{"compound": "YMoN3", "space_group": "P21/m, no. 11", "method": "HSE06 hybrid DFT", "mean atomic volume [A^3/atom]": 15.2}
{"compound": "Y2PtCu", "space_group": "Fm-3m, no. 225", "method": "PET-OMAD-S (machine-learned potential)", "mean atomic volume [A^3/atom]": 20.2}
{"compound": "Hg3Zn2Se2Te3", "space_group": "Imm2, no. 44", "method": "Stillinger-Weber (force field)", "mean atomic volume [A^3/atom]": 28.9}
{"compound": "Ir2CuZn5", "space_group": "I4/mmm, no. 139", "method": "DFT-LDA", "mean atomic volume [A^3/atom]": 12.8}
{"compound": "Mg2AlNbO6", "space_group": "R3, no. 146", "method": "SevenNet-0 (machine-learned potential)", "mean atomic volume [A^3/atom]": 10.4}
{"compound": "Ag3NO3S", "space_group": "R3c", "lab value": "Ag3NO3S (P213): volume = 15.58 Å³/atom (diffraction)", "method": "AM05", "mean atomic volume [A^3/atom]": 14.5}
{"compound": "RbP3", "space_group": "I4/mcm", "method": "TM", "mean atomic volume [A^3/atom]": 31.7}
{"compound": "SrMgNH", "space_group": "R3m, no. 160", "method": "r2SCAN-L", "mean atomic volume [A^3/atom]": 15.1}